Calculated properties

With GFN1-xTB (tight binding), we obtain for ordered AlP0.5As0.5 in R3m, rhombohedral (+3% biaxial strain in the (0001) plane) an E_strain of 16.18 meV per atom and a ⟨σ_∥⟩ (tension positive) of 3.828 GPa. Experiment gives Ni2Si (P63/mmc) at ambient pressure a volume of 10.51 Å³/atom (diffraction). Calculations on theta-Ni2Si in P63/mmc (at 6 GPa) with PBEsol yield a V/N of 10 Å³ per atom. Calculations on Sr2ScS3F in I4mm (at 4.5 GPa) with HSE06 yield a theoretical band gap of 2.8 eV. As measured, unstrained Sn3SSe5 (alloy, P-3m1) has an optical gap of 1.41 eV (300 K, piezoreflectance). Calculations on Sn3SSe5 in P3m1, trigonal (-4.5% uniaxial strain along [0001], other dimensions held) with HSEsol yield a theoretical band gap of 0.8 eV. With PBE, we obtain for LiAgMn2O4 in P2/m, monoclinic (spins ferromagnetic) a maximum atom-resolved spin moment of 3.583 μB. Measurements on Na3CuO3 (Cmce) find a volume of 12.85 Å³/atom (diffraction). With PBEsol, we obtain for Na3CuO3 in P4_2/mnm, tetragonal a V/N of 13 Å³ per atom. With PBEsol, we obtain for PdNiGe in P3m1 (+0.8% biaxial strain in the (0001) plane) (remark: doubtful: it relaxed to a cell whose proportions differ from the given one's by over 8%) a theoretical band gap of 0.0 eV. With PBEsol, we obtain for Cs2AgSbCl6 double perovskite (+1% biaxial strain in the (110) plane) a crystal density of 3.950 g/cm^3, a mean NN distance of 2.853 Å, a minimum distance from Cs to its nearest neighbors of 3.697 Å, a longest Cs bond length in the first coordination shell of 3.773 Å and a strain perpendicular to the (110) plane of -1.048 %.